Calculated properties

| Crystal | Symmetry | System | Functional | Remark | Result | expt. |
|---|---|---|---|---|---|---|
| boron nitride | F4̄3m, no. 216 | ε_[110] = +2.4%, uniaxial | GW (G0W0@PBE) | - | calculated minimum vertical band gap 10.45 eV | BN (hexagonal (layered), P63/mmc): smallest direct gap 6.42 eV (film, 300 K, photocurrent excitation spectroscopy) |
| GeSnS2Se2 | - | sheet, on the lattice of ZrSnS2Se2 | PBEsol | without LO-TO splitting | highest Γ-point phonon frequency 329 1/cm | - |
| cubic PbZrO3 | Pm-3m | - | HSE06 | - | calculated E_g 3.48 eV | - |
| Hf2SnSiO8 | I-4m2 | - | PET-OMAD-S (machine-learned potential) | - | V/N 11.8 Å3/atom | - |
| SnCdSTe | Pmn2₁, no. 31 | - | rev-vdW-DF2 | - | V/N 30.7 Å3/atom | - |
| ditungsten boride | Pbcn, no. 60 | - | r2SCAN | - | formation enthalpy -0.10 eV atom⁻¹ | W2B (tetragonal, I4/mcm): formation enthalpy -66.9 kJ/mol (298 K) |
| Hf3Zr3C4 | P3m1 | - | PBE | doubtful: it includes the strain energy of another functional's geometry | formation enthalpy -0.78 eV atom⁻¹ | - |
| GeSi5 | Imm2 | - | GFN1-xTB (tight binding) | - | bulk elastic modulus 82 GPa | - |
| La₂CdSiO₆ | P4/mmm, no. 123 | - | SCAN | doubtful | DOS near E_F (about ±0.2 eV) 0.048 states/eV per atom | - |
| AuAlSe₂ | - | two-dimensional crystal, +0.75% in-plane biaxial strain | PBE0@PBE | - | calculated minimum vertical band gap 2.128 eV | - |
| Pt₄GeSi₃ | Pm, no. 6 | (010)-plane biaxial strain: +0.5% | PBEsol | - | lattice parameter a 5.656 Å; b 3.601 Å; lattice parameter c 6.002 Å; theoretical density 12.73 g/cm3; ⟨d_NN⟩ 2.433 Å; shortest Ge nearest-neighbour distance 2.508 Å | - |
| Sn₇Ge | Cm, no. 8 | - | PBEsol | - | DOS near E_F (about ±0.2 eV) 0.086 states/eV per atom | - |
| Sn₂GeSiO₈ | Cmm2, no. 35 | (001)-plane biaxial strain: +2% | MACE-MPA-0 (machine-learned potential) | - | energy difference ΔE with respect to the unstrained lattice 7.672 meV/atom; average in-plane normal stress (+ tensile, − compressive) 5.482 GPa | - |
| La2RuAlO6 | P4/mmm | at 12 GPa | revTPSS | - | DOS near E_F (about ±0.2 eV) 0.340 states/eV per atom | - |
| GeSb₂SeTe₃ | - | two-dimensional crystal | PBEsol | doubtful | electron affinity χ 4.78 eV | - |
| sulfur | P3₂21, no. 154 | pressurized to 4.5 GPa | LDA | - | V/N 17.6 Å3/atom | S (Fddd) at ambient pressure: volume 26.15 Å³/atom (293 K, diffraction) |
| KLaTi2O6 | Amm2 | at 8 GPa | PBE | - | longest center-to-vertex distance in the O coordination polyhedron 2.005 Å; ΔV/V -4.772 % | - |
| LiAgV₂F₈ | Cmcm, no. 63 | - | PBE+U | - | lattice parameter a 10.28 Å; b 8.082 Å; lattice parameter c 6.611 Å | - |
| Ni₂GeSi | Pmc2₁, no. 26 | -3.6% [100] uniaxial strain, lateral dimensions fixed | r2SCAN | - | total DOS at the Fermi energy 0.289 states/eV per atom | - |
| BaCuTeF | P4/nmm, no. 129 | - | PBEsol | doubtful | average electronic part of the relative permittivity 7.133; isotropically averaged refractive index n(λ → ∞) 2.671 | - |
| C₇Sn | P3m1, no. 156 | - | PET-OMat-S (machine-learned potential) | without LO-TO splitting | highest Γ-point phonon frequency 1194 1/cm | - |
| Ba₂BiTaO₆ | I4/m, no. 87 | ε_[001] = -1.2%, uniaxial | PET-OMAD-S (machine-learned potential) | - | lowest zone-centre optic mode frequency (negative when imaginary) -67.72 1/cm | - |
| Sr₄Cd₄Pb₃Te₃ | Cm, no. 8 | biaxially strained by -4.5% in the (001) plane, cell otherwise fixed | PBE | - | DOS near E_F (about ±0.4 eV) 0.319 states/eV per atom; energy difference ΔE with respect to the unstrained lattice 28.42 meV/atom; average in-plane normal stress (+ tensile, − compressive) -3.254 GPa | - |
| Al₃B₅N₈ | C2, no. 5 | - | LDA | doubtful: it includes the strain energy of another functional's geometry | formation enthalpy -1.29 eV atom⁻¹ | - |